Calculated properties

DFT-PBEsol gives hexagonal-diamond Ge (#194) (+2.4% biaxial strain in the (0001) plane, other dimensions held) a total energy per atom referenced to zero strain of 13.04 meV/atom and an average in-plane normal stress (+ tensile, − compressive) of 3.599 GPa. rVV10 gives rhombohedral LaClBrI (#160) a softest optical mode frequency at q = 0 (negative if unstable) of 66.94 cm⁻¹. MACE-MPA-0 (machine-learned potential) gives orthorhombic TiAl2 (#65) (+2.25% shear strain between [100] and [001]) a total energy per atom referenced to zero strain of 2.830 meV/atom and a tangential stress of 2.559 GPa. PBEsol+SOC gives trigonal SnCdZnO3 (#164) a computed electronic band gap of 0.00 eV. In experiments on Mg2C3 (C2/m), the bulk modulus is 103 GPa (β, monoclinic). DFT-PBEsol predicts that monoclinic Mg2C3 (#12) has a bulk modulus B_0 of 115 GPa. DFT-r2SCAN predicts that rhombohedral GaAl2BP4 (#160) (remark: without LO-TO splitting) has an ω_max(Γ) of 725 cm⁻¹. DFT-r2SCAN predicts that monoclinic Ca2V2O7 (#12) has a VRH shear modulus G of 31.88 GPa, a Hill-averaged Young's modulus of 84.36 GPa, a Poisson's ratio ν_H in the Hill approximation of 0.323, a longitudinal sound speed in the polycrystalline material of 6.382 km/s and a v_t (polycrystal) of 3.262 km/s. HLE16 predicts that tetragonal Rb2KTcO4 (#82) (at 7.5 GPa) has a computed direct gap E_g,dir of 0.980 eV. DFT-r2SCAN gives InGa2BAs4 (R3m) (-0.8% biaxial strain in the (0001) plane) a mean atomic volume of 21.6 Å³ per atom. DFT-HSE06 predicts that cubic La4As (#221) has a density of states N(E) averaged over approximately E_F ± 0.2 eV of 1.438 states/eV per atom, a VRH shear modulus G of 15.15 GPa, a Hill-averaged Young's modulus of 40.39 GPa, an elastic tensor component C11 of 86.81 GPa, an elastic tensor component C12 of 16.86 GPa and an elastic tensor component C44 of 7.97 GPa. DFT-PBEsol gives InGa4Al2P7 (R3m) a mean atomic volume of 20.9 Å³ per atom. r²SCAN+D3(BJ) predicts that tetragonal NaMg2AlS4 (#121) (+1.2% biaxial strain in the (100) plane) (remark: without LO-TO splitting) has an ω_max(Γ) of 446 cm⁻¹. HSE06+D3(BJ) gives trigonal TiZrPtS6 (#156) a ΔE_f of -1.31 eV atom⁻¹. optB88-vdW predicts that tetragonal InAl5 (#123) has a density of states N(E) averaged over approximately E_F ± 0.2 eV of 0.455 states/eV per atom. PET-OMAD-S (machine-learned potential) predicts that hexagonal NaBeP (#187) has a VRH shear modulus G of 36.43 GPa, a Hill-averaged Young's modulus of 88.23 GPa, an elastic tensor component C11 of 162.8 GPa, an elastic tensor component C12 of 30.98 GPa, an elastic tensor component C13 of 7.70 GPa and an elastic tensor component C33 of 77.11 GPa. PET-OMat-S (machine-learned potential) gives orthorhombic CsNa2SbSe2S2 (#42) a bulk modulus B_0 of 16 GPa. Experimentally, MgAuGa (P-62m) has a volume of 17.62 Å³/atom (296 K, diffraction). optB88-vdW gives cubic MgAuGa (#216) a mean atomic volume of 20.4 Å³ per atom. mBEEF predicts that tetragonal K2SF4Cl2 (#87) has a mean atomic volume of 21.6 Å³ per atom. DFT-r2SCAN predicts that rhombohedral In4Ga3P3As4 (#160) (+1.5% uniaxial strain along [0001]) has a mean atomic volume of 25.1 Å³ per atom. DFT-r2SCAN gives monoclinic Ba2PdPtTe2 (#7) a mean atomic volume of 29.4 Å³ per atom. In experiments on FeAl (Pm-3m) at ambient pressure, the volume is 12.32 Å³/atom (diffraction). PET-OMat-S (machine-learned potential) gives orthorhombic FeAl (#74) (at 6 GPa) a mean atomic volume of 11.9 Å³ per atom. HSEsol gives rhombohedral In4N3Sb (#160) a computed electronic band gap of 0.00 eV. DFT-r2SCAN gives tetragonal Ni2ZnGe (#123) a mean atomic volume of 11.9 Å³ per atom. r²SCAN+rVV10 gives Pt2Mo-type VNi2 (#71) (+1% uniaxial strain along [001]) a density of states N(E) averaged over approximately E_F ± 0.2 eV of 0.806 states/eV per atom, a mean magnitude of the group velocity on the Fermi surface of 3.627 10⁵ m/s, a total energy per atom referenced to zero strain of 0.929 meV/atom and a uniaxial stress (+ tensile, − compressive) of 2.721 GPa.